Calculations on In6Se7 (P21/m) (+0.8% biaxial strain in the (001) plane) with DFT (r2SCAN) yield a cell parameter a of 9.605 angstrom, a unit-cell parameter b of 4.129 angstrom, a unit cell dimension c of 17.77 angstrom, a D_calc of 5.964 g/cm³, a mean nearest-neighbor separation of 2.727 angstrom and a shortest bond length from In to its first coordination sphere of 2.651 angstrom. Experiment gives In6Se7 (P21/m) a = 9.433 Å (on the paper's own axes).